DFT results

At the SevenNet-0 (machine-learned potential) level, cubic SrHfO3 (Pm-3m) (started as Pm-3m) shows an E_form of -3.4 eV/atom. When SrHfO3 (monoclinic) is measured, the formation enthalpy is -1783.6 kJ/mol (298 K). At the MACE-MPA-0 (machine-learned potential) level, Ti2Nb2B3 (R-3m) (remark: without LO-TO splitting) shows a highest Γ-point phonon frequency of 566 cm⁻¹. At the DFT (LDA) level, Pt2Ni2Ge3Si (Pm) shows a mean atomic volume of 14 Å3/atom. At the DFT-r2SCAN level, NiTi (P-3) shows a cell length a of 7.212 Å, a lattice parameter c of 5.329 Å, a volumetric mass density of 6.634 g/cm3, a mean nearest-neighbour (NN) spacing of 2.464 Å, a shortest Ni–neighbor distance in the first coordination shell of 2.387 Å and a maximum distance from Ni to its first-shell neighbors of 3.040 Å. In the lab, it shows a = 7.341, c = 5.27 Å (diffraction). In the lab, NiTi (high-temperature phase, Pm-3m) shows a density of 6.45 g/cm³ (Nitinol, near-equiatomic).